DFT results

DFT (PBEsol) gives ScNbSn4 [I422] (+1.5% biaxial strain in the (110) plane, other dimensions held) a theoretical E_gap of 0.00 eV. SCAN predicts that Mg7Li [No. 187] ((0001) biaxial strain, ε = -0.5%) has a theoretical E_gap of 0.00 eV. AM05 gives Al4P3As [No. 38] a theoretical E_gap of 1.26 eV. GW (G0W0 from PBE) predicts that perovskite KTO ([110] axis strained uniaxially by +1.5%) has a theoretical E_gap of 3.34 eV. Experiment gives unstrained KTaO3 (Pm-3m) a band gap of 3.6 eV (powder, diffuse reflectance absorption spectroscopy). PW91 gives cubic perovskite lanthanum orthoferrite (external pressure of 2.5 GPa) a theoretical E_gap of 0.00 eV. HSE06@PBE predicts that In5Ga3Se6S2 [P3m1] (+1.6% uniaxial strain along [0001]) has a theoretical E_gap of 1.28 eV. DFT (r2SCAN) predicts that MoWFe2Ga4Ge4 [No. 121] has a theoretical E_gap of 0.00 eV. B3LYP predicts that W3MoS8 [No. 187] has a theoretical E_gap of 1.83 eV. Experimentally, Mo0.25W0.75S2 (alloy, P63/mmc) has a band gap of 2.27 eV (1 layer, 300 K, scanning tunnelling spectroscopy). WC predicts that zinc-blende BP [F-43m] has a theoretical E_gap of 1.17 eV. When BP (F-43m) is measured, the band gap is 2.0 eV (300 K). r²SCANh gives rhombohedral BTO [No. 160] ([0001] axis strained uniaxially by +1.6%) a theoretical E_gap of 3.64 eV. Experimentally, BaTiO3 (P4mm) has a band gap of 3.3 eV (n-type). optB88-vdW gives tin(IV) sulfide [No. 194] a theoretical E_gap of 0.00 eV. In experiments on SnS2 (P-3m1), the band gap is 2.1 eV (n-type). revTPSS predicts that Tl2BiSbTe4 [No. 12] (+1.5% [100] uniaxial strain, lateral dimensions fixed) has a theoretical E_gap of 0.38 eV. DFT (r2SCAN) predicts that AuCuO4 [No. 38] has a theoretical E_gap of 0.00 eV. hybrid DFT (HSE06) predicts that Li2NiMn3O8 [R-3m] (+1% biaxial strain in the (0001) plane, other dimensions held) (remark: not the ground state) has a theoretical E_gap of 2.21 eV. DFT (PBEsol) gives simple cubic silicon a theoretical E_gap of 0.00 eV. Experimentally, Si (crystalline, Fd-3m) has a band gap of 1.1 eV. PBE0@PBE gives K4SnS4 [No. 215] ((001) biaxial strain, ε = +1.5%) a theoretical E_gap of 3.49 eV. DFT (PBE) gives ScVMo2 [No. 10] a theoretical E_gap of 0.00 eV. HSEsol predicts that Ge4SeSTe2 [No. 10] has a theoretical E_gap of 0.29 eV. revPBE predicts that WMo3N4 [No. 164] (-2.25% [0001] uniaxial strain, lateral dimensions fixed) has a theoretical E_gap of 0.00 eV. HSE06@PBE predicts that ferroelectric orthorhombic hafnia has a theoretical E_gap of 6.23 eV. In the lab, HfO2 (phase not stated) shows a band gap of 5.55 eV. DFT (r2SCAN) predicts that HfGe2SiO8 [No. 143] has a theoretical E_gap of 4.24 eV. revTPSS predicts that CoAl3 [No. 123] has a theoretical E_gap of 0.00 eV. hybrid DFT (HSE06) gives Sn3SiC4 [No. 215] ((001) biaxial strain, ε = +2.4%) a theoretical E_gap of 2.22 eV. GW (G0W0 from PBE) gives 1T-hafnium disulphide ((0001) biaxial strain, ε = -1%) a theoretical E_gap of 1.73 eV. Measurements on unstrained HfS2 (P-3m1) find a band gap of 1.9 eV. hybrid DFT (HSE06) predicts that PbSbO3 [No. 225] has a theoretical E_gap of 0.61 eV. DFT (PBEsol) gives Ti2PdAu [Pmm2] (+1.5% uniaxial strain along [001], other dimensions held) a theoretical E_gap of 0.00 eV. HSE06@PBE gives In2GaPAs2 [No. 8] ([001] axis strained uniaxially by +1%) a theoretical E_gap of 0.76 eV. PBE0@PBE gives cubic tricesium hexafluoroaluminate [No. 225] (+1% [110] uniaxial strain, lateral dimensions fixed) a theoretical E_gap of 9.51 eV. hybrid DFT (HSE06) gives Mg2TiGeO6 [No. 146] ([0001] axis strained uniaxially by +1%) a theoretical E_gap of 5.07 eV. DFT (PBE) gives SnSiO4 [C2221] a theoretical E_gap of 2.94 eV. r²SCAN+rVV10 predicts that tantalum(IV) sulfide [No. 166] has a theoretical E_gap of 0.00 eV. GW (G0W0 from PBE) predicts that GaAlAs2 [No. 115] has a theoretical E_gap of 1.77 eV.